With GFN1-xTB (tight binding), we obtain for wurtzite InP (space group P63mc) (at 1.5 GPa) (remark: without LO-TO splitting) a top optical phonon of 348 cm-1. Measurements on InP (zinc blende, F-43m) at ambient pressure find a highest zone-centre phonon of 305 cm⁻¹ (single crystal, 300 K, Raman scattering).